[PW91] MoWB4 (P-6m2, hexagonal), superlattice with a 2 + 2 repeat: calculated bandgap energy = 0.00 eV
[DFT (PBE)] TaNbN2 (Pmm2, orthorhombic), superlattice with a 4 + 4 repeat: mean atomic volume = 10.9 Å³ per atom
[DFT (PBEsol)] wurtzite cadmium(II) telluride: me* = 0.05 m_e [measured: CdTe (zincblende, F-43m): electron mass 0.11 m_e (300 K)]
[DFT (PBE)] indium metal (I4/mmm, tetragonal): mean atomic volume = 27.5 Å³ per atom [measured: volume 26.02 Å³/atom (diffraction)]